First-principles data

PET-OMat-S (machine-learned potential) gives Te2SeSO8 (Cm) (+3% biaxial strain in the (010) plane) a volume of 17 Å³/atom. PET-OMat-S (machine-learned potential) predicts that Al2AsIn2N3 (Cmm2, #35) (3 GPa) has a volume of 15 Å³/atom. r²SCAN predicts that Ag2Ba2OS3 (Fmmm, #69) has a volume of 24 Å³/atom. r²SCAN predicts that Ag3Cu2 (C2/m, #12) has a volume of 15 Å³/atom. r²SCAN predicts that InTi2 (Cmcm, #63) (-2.25% (001) biaxial strain) has a volume of 18 Å³/atom. HSE06 predicts that Ta4RhAu3 (I4/mmm) has a volume of 17 Å³/atom. Experimentally, GePd (Pnma) has a volume of 15.75 Å³/atom (diffraction). BLYP gives GePd (P4/nmm, #129) a volume of 18 Å³/atom. PBE0 gives ordered SnS0.2Se0.2Te0.6 (Cm, #8) a volume of 31 Å³/atom. PBEsol predicts that wurtzite BeS (8 GPa) has a volume of 13 Å³/atom. HSE06 predicts that PbSe2 (Pnnm, #58) has a volume of 32 Å³/atom. As measured, unstrained SiO2 (P41212) has a volume of 14.11 Å³/atom (10 K, diffraction). HSE06 gives alpha-cristobalite SiO2 (P41212) (+3% uniaxial strain along [001]) a volume of 16 Å³/atom. r²SCAN predicts that Hg3S6SeZn4 (R3m, #160) (1 GPa) has a volume of 22 Å³/atom.